Task: estimate the r2SCAN result for LiAlSi2O6 (C2/c) (no spin).
Answer: volume 9.7 Å³ per atom
When LiAlSi2O6 (C2/c) is measured, the volume is 9.74 Å³/atom (diffraction).

Q: What does r2SCAN+rVV10 give for Pa2FeSb4 (No. 115)?
A: The volume is 24.6 Å³ per atom.

Q: What does r2SCAN give for orthorhombic CrVO4 (Cmcm)?
A: The volume is 11.4 Å³ per atom.
In the lab, it shows a volume of 11.38 Å³/atom (diffraction).

Task: estimate the r2SCAN+rVV10 result for Mg7Bi5 (No. 160).
Answer: volume 29.0 Å³ per atom

Task: estimate the r2SCAN result for Na3AgBi2O6 (No. 5).
Answer: volume 13.7 Å³ per atom

Task: estimate the r2SCAN result for fluorite-type ytterbium(II) fluoride.
Answer: volume 14.2 Å³ per atom

Task: estimate the r2SCAN result for TmN (Fm-3m).
Answer: volume 13.7 Å³ per atom
In experiments on TmN (Fm-3m), the volume is 13.90 Å³/atom (diffraction).

Q: What does r2SCAN+rVV10 give for ilmenite sodium niobate?
A: The volume is 12.6 Å³ per atom.
In the lab, it shows a volume of 12.83 Å³/atom (diffraction).

Task: estimate the r2SCAN+rVV10 result for Mg4Bi3 (I-43d).
Answer: volume 25.6 Å³ per atom

Q: What does r2SCAN give for RbLu2AsS2 (No. 164)?
A: The volume is 25.1 Å³ per atom.

Task: estimate the r2SCAN+U result for Mn2O(AsO4) (C2/c).
Answer: volume 12.4 Å³ per atom

Task: estimate the r2SCAN+U result for LuYCr2O8 (No. 119).
Answer: volume 12.9 Å³ per atom